First-principles data

[HSE06@PBE] tetragonal rubidium lanthanum tin oxide RbLaSn₂O₆ (space group #123), (100) plane strained biaxially by -0.75%: calculated smallest direct gap = 3.662 eV
[GGA-PBE] rhombohedral AgAsO₃ (space group #160): calculated smallest direct gap = 0.733 eV
[r²SCAN] trigonal lanthanum manganese zirconium oxide La₃Mn₅ZrO₁₄ (space group #150): largest spin moment on one atom = 4.060 μB
[GW (G0W0 from LDA)] 2H-molybdenum ditelluride (space group #194), (0001) plane strained biaxially by +1%: calculated band gap = 0.93 eV [experiment: unstrained MoTe2 (2H, P63/mmc): band gap = 1.0 eV]